Task: estimate the PBEsol result for alpha-CuGaO2 (+1.6% strain applied along the [0001] axis).
Answer: lowest optical-branch frequency at the BZ center (negative for an imaginary mode) 130.2 cm⁻¹, relative permittivity εr (electronic contribution, averaged over directions) 6.003, static refractive index n(0) averaged over directions 2.450 and birefringence (ne − no) -0.279

Q: What does PET-MAD-S 1.6 (machine-learned potential) give for HfTi2Sn in Pmmm?
A: The isotropic shear modulus μ (Hill approximation) is 53.03 GPa, the isotropic Young's modulus in the Voigt–Reuss–Hill (VRH) scheme is 136.2 GPa, the VRH Poisson's ratio is 0.284, the polycrystalline longitudinal sound velocity is 4.576 km/s, the polycrystalline transverse sound velocity is 2.514 km/s and the θD from the mean sound velocity is 310.3 K.

Task: estimate the r2SCAN result for Sn2Ge2STe3 in R3m (-1.5% biaxial strain in the (0001) plane).
Answer: volume per atom 28.5 Å³ per atom

Task: estimate the r²SCAN+D3(BJ)-ATM result for Sr2ZrSnO6 in C2/m.
Answer: static k value 22.0

Task: estimate the r²SCAN+D3(BJ) result for ordered In0.4Ga0.2Al0.4N in I-4m2.
Answer: volume per atom 12.4 Å³ per atom

Q: What does r2SCAN give for MgPtCuIn in F-43m?
A: The DOS near EF (about ±0.2 eV) is 0.279 states/eV per atom, the mean magnitude of the group velocity on the Fermi surface is 11.87 10⁵ m/s, the Drude plasma energy ħω_p averaged over directions is 7.949 eV and the direction-averaged ρλ is 9.264 10⁻¹⁶ Ω m².

Task: estimate the EAM (force field) result for Zr6PtAg in Pm-3.
Answer: volume per atom 21.8 Å³ per atom

Q: What does PBEsol give for β-Ga2Se3 (+4.5% biaxial strain parallel to (010), zero out-of-plane strain)?
A: The strain energy is 24.79 meV/atom and the average in-plane stress (σxx + σyy)/2 (tensile > 0) is 3.242 GPa.

Q: What does HSE06 give for Ni3C in R-3c (biaxially strained by +2.4% in the (0001) plane)?
A: The lowest optical-branch frequency at the BZ center (negative for an imaginary mode) is 127.7 cm⁻¹.

Task: estimate the r2SCAN result for LiGaSi in P63/mmc (remark: doubtful: the gap is so narrow that the bands may be inverted).
Answer: average electron effective mass 0.11 m_e

Task: estimate the PBEsol result for Sc2RuIn in P4/mmm.
Answer: volume per atom 18.8 Å³ per atom
In experiments on it, the volume is 19.23 Å³/atom (293 K, diffraction).

Task: estimate the r²SCAN+D4 result for BaAuO2 in C2/m.
Answer: calculated VBM–CBM gap 1.58 eV

Q: What does PBEsol give for ordered InAl0.5Ga0.5Se3 in P1?
A: The polycrystalline longitudinal sound velocity is 3.165 km/s, the polycrystalline transverse sound velocity is 1.793 km/s and the θD from the mean sound velocity is 199.1 K.

Task: estimate the PBEsol result for RbTaSCl4 in C2 (biaxially strained by -1% in the (010) plane).
Answer: first-shell Cl bond distance (max.) 2.363 Å and strain along the (010) plane normal 0.857 %

Q: What does PET-OMat-S (machine-learned potential) give for Al5N4As in I-4m2?
A: The volume per atom is 12.5 Å³ per atom.

Task: estimate the r2SCAN result for Mg4Au4GaHg3 in P-43m.
Answer: volume per atom 21.8 Å³ per atom